| Compound | Space group | Case | experiment | Theory | Remark | Result |
|---|---|---|---|---|---|---|
| wurtzite GaN | P63mc | - | volume = 11.52 Å³/atom (diffraction) | GFN1-xTB (tight binding) | - | V/N 13.0 Å^3/atom |
| diamond-cubic Ge | Fd-3m | - | volume = 22.63 Å³/atom (298 K, diffraction) | PBE | - | V/N 24.2 Å^3/atom |
| WO3 (tungstic oxide) | Pm-3m | -1% (001) biaxial strain | - | PBE | without LO-TO splitting | maximum zone-center phonon frequency (no LO-TO splitting) 606 cm⁻¹ |
| Al4TeSe2S | P3m1 | - | - | PBE+D3(BJ) | - | V/N 25.1 Å^3/atom |